Calculated properties

- LaYO₃, (010) film, about 8 Å thick (on the ordered crystal's own axes): HSE06@PBE computed smallest direct gap 4.547 eV
- GaAlO₃ (R3m, No. 160): hybrid DFT (HSE06) computed smallest direct gap 3.607 eV [lab value: GaAlO3 (alloy, R-3c): band gap 6.45 eV (film, XPS energy-loss onset)]
- Ta₂O₅ (Cmmm, No. 65), (100) face, 3.9 Å film: HSE06@PBE computed smallest direct gap 4.882 eV [lab value: bulk Ta2O5 (Amm2): band gap 4.0 eV (powder, diffuse reflectance)]
- MgCdTe₂ (P3m1, No. 156), (112̄0) face, 4.5 Å film: HSE06@PBE computed smallest direct gap 3.387 eV